{"compound": "intermetallic AuIn2", "space_group": "R3m", "lab value": "AuIn2 (Fm-3m): formation enthalpy -18 kcal/mol, or -0.26 eV/atom (298.15 K)", "method": "SevenNet-0 (machine-learned potential)", "formation enthalpy [eV per atom]": -0.11}
{"compound": "Gd2NiAsP", "space_group": "P63/mmc", "method": "PBE+U", "formation enthalpy [eV per atom]": -1.25}
{"compound": "Zn5SSe2Te2", "space_group": "R3m", "method": "PET-MAD-S 1.6 (machine-learned potential)", "formation enthalpy [eV per atom]": -0.75}
{"compound": "Mo2SSe3", "space_group": "P3m1", "method": "rev-vdW-DF2", "formation enthalpy [eV per atom]": -0.53}
{"compound": "β-Mg3As2", "space_group": "P-3m1", "lab value": "Mg3As2 (phase not stated): formation enthalpy -371.5 kJ/mol (298 K)", "method": "BLYP+D3(BJ)", "formation enthalpy [eV per atom]": -0.77}
{"compound": "barium selenate (BaSeO4)", "space_group": "F-43m", "lab value": "BaSeO4 (Pnma): formation enthalpy -280 kcal/mol (298 K)", "method": "MACE-MPA-0 (machine-learned potential)", "formation enthalpy [eV per atom]": -1.65}
{"compound": "Cd4Te3Se", "space_group": "P-43m", "method": "PET-MAD-S 1.6 (machine-learned potential)", "formation enthalpy [eV per atom]": -0.62}
{"compound": "intermetallic SmCrSn3", "space_group": "P63/mmc", "method": "DFT-PBE", "formation enthalpy [eV per atom]": -0.17}
{"compound": "Cs2ZrCl3I3", "space_group": "R3m", "method": "PET-OMat-S (machine-learned potential)", "formation enthalpy [eV per atom]": -1.80}
{"compound": "RuRhAl2", "space_group": "P2/m", "system": "P2/m order", "method": "SevenNet-l3i5 (machine-learned potential)", "formation enthalpy [eV per atom]": -0.94}
{"compound": "P4O4SeTe", "space_group": "C2/m", "method": "DFT-PBEsol", "remark": "doubtful: it includes the strain energy of another functional's geometry", "formation enthalpy [eV per atom]": -0.60}
{"compound": "Ag2Bi2Se3S", "space_group": "Imm2", "method": "DFT (LDA)", "formation enthalpy [eV per atom]": -0.21}
{"compound": "Gd2LaNi4P4", "space_group": "Immm", "method": "PBE+U", "formation enthalpy [eV per atom]": -1.11}
{"compound": "fluorite CdF2", "space_group": "Fm-3m", "lab value": "formation enthalpy -700.4 kJ/mol, or -2.42 eV/atom (C1 (fluorite), 298.15 K)", "method": "SevenNet-0 (machine-learned potential)", "formation enthalpy [eV per atom]": -2.16}
{"compound": "trigonal BaSi2", "space_group": "P-3m1", "lab value": "BaSi2 (Pnma): formation enthalpy -36.6 kcal/mol (298 K)", "method": "WC", "formation enthalpy [eV per atom]": -0.49}
{"compound": "WMoPt2", "space_group": "Pmm2", "method": "MACE-MPA-0 (machine-learned potential)", "formation enthalpy [eV per atom]": -0.29}
{"compound": "α-cesium lead triiodide", "lab value": "CsPbI3 (Pnma): formation enthalpy -538.9 kJ/mol, or -1.117 eV/atom (solution calorimetry in DMSO)", "method": "DFT-PBEsol", "formation enthalpy [eV per atom]": -1.16}
{"compound": "WSnHfSe6 (tungsten tin hafnium selenide)", "space_group": "P3m1", "method": "rev-vdW-DF2", "formation enthalpy [eV per atom]": -0.59}
{"compound": "Ti2GeSiO8", "space_group": "C2/m", "method": "DFT-r2SCAN", "formation enthalpy [eV per atom]": -2.84}
{"compound": "Mg2Hg2Se3Te", "space_group": "Pm", "method": "DFT-PBE", "remark": "doubtful: it includes the strain energy of another functional's geometry", "formation enthalpy [eV per atom]": -0.72}
{"compound": "TaPF", "space_group": "P3m1", "method": "DFT (LDA)", "remark": "doubtful: it includes the strain energy of another functional's geometry", "formation enthalpy [eV per atom]": -1.10}
{"compound": "Ta2NbN3 (tantalum niobium nitride)", "space_group": "P-6", "method": "PET-OMat-S (machine-learned potential)", "formation enthalpy [eV per atom]": -1.14}
{"compound": "Ga5ScN6 (gallium scandium nitride)", "space_group": "P3m1", "method": "PET-OMAD-S+D3(BJ) (machine-learned potential)", "formation enthalpy [eV per atom]": -0.84}
{"compound": "SnSi2", "space_group": "I4/mmm", "method": "DFT (LDA)", "formation enthalpy [eV per atom]": 0.32}